monoclinic PtNi3SiGe3 (Pm) was studied in PBEsol, where its volume equals 13.6 Å³/atom. WMo3Te8 (Imm2) (-1.2% biaxial strain in the (001) plane) was studied in rev-vdW-DF2, where its volume equals 24.9 Å³/atom. Experimentally, unstrained SiC (P3m1) has a volume of 10.34 Å³/atom (diffraction). Within PBEsol, 33R-SiC (R3m) (+1.5% uniaxial strain along [11-20]) is found to have a volume of 10.5 Å³/atom. When La2Cu2In (P4/mbm) is measured, the volume is 24.39 Å³/atom (diffraction). Within r2SCAN, tetragonal intermetallic La2Cu2In (P4/mbm) is found to have a volume of 24.3 Å³/atom. monoclinic Nb2W2Se7Te (Cm) ((100) in-plane biaxial strain of +1.5%) was studied in LDA, where its volume equals 21.4 Å³/atom. Al3NPAs (Cm) was studied in PBEsol, where its volume equals 17.3 Å³/atom. Within r2SCAN, cubic intermetallic ScRuZn2 (Fm-3m) is found to have a volume of 15.1 Å³/atom. Experimentally, SiO2 (P6222) has a volume of 13.23 Å³/atom (diffraction). Within LDA, hexagonal silicon(IV) oxide (P6_222) is found to have a volume of 13.6 Å³/atom. As measured, unstrained Ag (P63/mmc) has a volume of 17.81 Å³/atom (diffraction). Within PBE, hcp metallic silver (P6_3/mmc) ((0001) in-plane biaxial strain of -2.4%) is found to have a volume of 17.3 Å³/atom. As measured, Sr3Ti2O7 (I4/mmm) has a volume of 12.92 Å³/atom (diffraction). Within PET-OMat-S (machine-learned potential), Ruddlesden–Popper Sr3Ti2O7 (I4/mmm) is found to have a volume of 13.3 Å³/atom. Sr2SnTiO6 (I4/m) was studied in r2SCAN, where its volume equals 12.6 Å³/atom. Within AM05+U, tetragonal WMoO6 (tungsten molybdenum oxide) (P4/mmm) (at 16 GPa) is found to have a volume of 12.9 Å³/atom. Measurements on unstrained TaV2 (Fd-3m) find a volume of 15.29 Å³/atom (diffraction). C15 TaV2 (Fd-3m) ((001) in-plane biaxial strain of -1.5%) was studied in PBEsol, where its volume equals 14.4 Å³/atom. Experiment gives Ag2O (Pn-3m) a volume of 17.98 Å³/atom (diffraction). Within PBE+D3(BJ), cuprite-type disilver oxide is found to have a volume of 18.1 Å³/atom. As measured, Co (Fm-3m) has a volume of 11.13 Å³/atom (diffraction). Within r2SCAN, Co (Fm-3m) is found to have a volume of 10.8 Å³/atom. Experiment gives CrSi2 (P6222) a volume of 12.02 Å³/atom (diffraction). C40 chromium disilicide (P6_222) was studied in optB88-vdW, where its volume equals 12.0 Å³/atom. Within PBE, orthorhombic MgZnO2 (magnesium zinc oxide) (Cmmm) (relaxed from Cmmm structure 1) is found to have a volume of 12.8 Å³/atom. Experimentally, ZnTe (F-43m) has a volume of 28.22 Å³/atom (diffraction). zinc telluride was studied in PBEsol, where its volume equals 27.7 Å³/atom. Experiment gives InAs (F-43m) a volume of 27.79 Å³/atom (diffraction). rock-salt indium monoarsenide (Fm-3m) was studied in PBE, where its volume equals 23.7 Å³/atom. Within LDA, Al2PAs (P3m1) is found to have a volume of 21.2 Å³/atom. Within PET-OMat-S (machine-learned potential), trigonal intermetallic Ru4Pt (P-3m1) ((0001) in-plane biaxial strain of -3%) is found to have a volume of 13.6 Å³/atom. In the lab, Bi4Se3 (R-3m) shows a volume of 30.08 Å³/atom (diffraction). Within rev-vdW-DF2, laitakarite (Bi4Se3) (R-3m) is found to have a volume of 30.7 Å³/atom. In experiments on unstrained TiO2 (P42/mnm), the volume is 10.41 Å³/atom (diffraction). TiO2-II (Pbcn) (+1% uniaxial strain along [001]) was studied in GFN1-xTB (tight binding), where its volume equals 9.2 Å³/atom. Measurements on GaAs (F-43m) find a volume of 22.59 Å³/atom (diffraction). Within MACE-MPA-0+D3(BJ) (machine-learned potential), SC16 gallium monoarsenide (Pa-3) is found to have a volume of 21.2 Å³/atom.